* Li2SbNbO6 [R3], neutral Nb vacancy, 40-atom cell: GGA-PBEsol net spin magnetization integrated over the cell 5.001 μ_B, maximum spin magnetic moment on a single atom 0.546 μ_B
* Na4CaCS [P-6m2], P substituting for S, 1 in 4: GGA-PBEsol unit-cell parameter a 4.478 Å, unit-cell edge length c 8.733 Å, mean distance between the dopant and its 8 nearest neighbours 2.854 Å, volume change per atom 0.754 %
* rhombohedral SnHfGe2(11-20) slab [R3m, rhombohedral], 6.5 Å film: PET-OMAD-S (machine-learned potential) (remark: doubtful: the cells may differ in a second way, such as a distortion that only some of them made, so their differences needn't come from the stated change) E_surf 0.4 J/m^2
* orthorhombic Ta4CN3 [Fmm2, orthorhombic]: GGA-PBEsol calculated density 14.96 g/cm3, avg. NN distance r_NN 2.213 Å, unit-cell parameter a 5.725 Å, unit-cell edge length b 5.900 Å, unit-cell edge length c 10.22 Å, mean nearest-neighbour (NN) distance of carbon for a coordination number of 6 2.221 Å
* ScAuGe [F-43m]: GGA-PBEsol ν (Hill average) 0.319, v_L (polycrystal) 4.380 km s⁻¹, aggregate shear-wave velocity V_S 2.258 km s⁻¹, Debye temperature derived from elastic moduli 278.2 K
* orthorhombic Ga3PAs2(010) slab [Imm2, orthorhombic], 11.8 Å film: RPBE+D3 E_surf 0.7 J/m^2
* H2CoO2 [P-3m1], sheet, 3 layers: rev-vdW-DF2 thickness excluding van der Waals radii 13.33 Å, average interlayer spacing 4.623 Å
* L12 Pt3Fe [Pm-3m]: TPSS (remark: not the ground state) maximum spin magnetic moment on a single atom 3.183 μ_B [experiment: ordered moment 3.3 μB (for Fe, neutron diffraction)]
* Sc2InN3 [P21/m]: RPBE (remark: doubtful: it includes the strain energy of another functional's geometry) E_f -0.9 eV/atom
* orthorhombic nickel monoaluminide (NiAl) [Pmmn, orthorhombic], (001) slab, 20.4 Å film: PW91 work function φ 3.9 eV [experiment: NiAl (CsCl structure (B2), Pm-3m): work function 4.81 eV ((110) face, photoemission low-energy cutoff)]
* monoclinic gallium(III) phosphide (GaP) [C2/m, monoclinic], V_P^{×}, under -1% of biaxial strain in the (11-20) plane, 36-atom cell: GGA-PBEsol average outward relaxation of the first-neighbor shell around the defect -0.277 Å, maximum change in position of a host atom 0.564 Å
* orthorhombic FeSeS [Pmn2_1, orthorhombic]: MACE-MPA-0 (machine-learned potential) lowest q = 0 optical phonon frequency ν_opt (minus sign if imaginary) 132.1 1/cm
* cubic Si5C3 [P-43m, cubic]: PET-OMat-S (machine-learned potential) E_f 0.1 eV/atom
* Nb2Se3 [P21/m], (010) surface, 5.2 Å film: r²SCAN (remark: doubtful: it includes the strain energy of another functional's geometry) E_surf 0.7 J/m^2
* zincblende SiGe(110) slab, 13.7 Å film, hydrogen-capped: GGA-PBEsol electron affinity χ 3.6 eV
* berndtite (tin(IV) sulfide) [P-3m1, trigonal], under +1.6% of biaxial strain in the (0001) plane: PBE+D3(BJ) unit-cell parameter a 3.728 Å, unit-cell edge length c 5.715 Å [experiment: unstrained SnS2 (hexagonal, P-3m1): a = 3.638, c = 5.88 Å]
* NiBr2 [R-3m], In substituting for Ni, 25% In: r2SCAN+rVV10 net spin magnetization integrated over the cell 5.019 μ_B, maximum spin magnetic moment on a single atom 1.359 μ_B
* orthorhombic TaWS4 [Pmma, orthorhombic], two-dimensional structure, 2 layers: PBE+D3(BJ) cleaving energy 0.6 J/m^2
* LiGaS2 [Pna21], (010) surface, 11.8 Å film: PBE0@PBE VBM depth below vacuum 7.5 eV
* cubic SrCd3F8 [Pm-3m, cubic]: PET-MAD-S 1.6 (machine-learned potential) volume per atom 14 Å³ per atom
* trigonal AuCuSn2 [P-3m1, trigonal], Hg_Au, 25% Hg: GGA-PBEsol (remark: doubtful: differences from other cells or methods may come from unequal k-meshes, smearings or other settings) density of states within about 0.4 eV of the Fermi energy 0.362 states/eV per atom
* rock-salt NaCl [Fm-3m], (110) surface, 4.0 Å film: GGA-PBE electron affinity χ 2.1 eV [experiment: NaCl (Fm-3m): electron affinity 0.8 eV (published photoelectric threshold minus luminescence-excitation gap)]
* xenotime-type scandium orthoarsenate: SevenNet-l3i5+D3(BJ) (machine-learned potential) E_f -2.3 eV/atom
* CdHgSe2 [P-4m2]: PET-OMat-S (machine-learned potential) Voigt–Reuss–Hill shear modulus 14.56 GPa, VRH Young's modulus 39.20 GPa, excess enthalpy over a mechanical mixture of F-43m HgSe and F-43m CdSe 5.312 meV/atom, ν (Hill average) 0.346, v_L (polycrystal) 3.101 km s⁻¹, aggregate shear-wave velocity V_S 1.504 km s⁻¹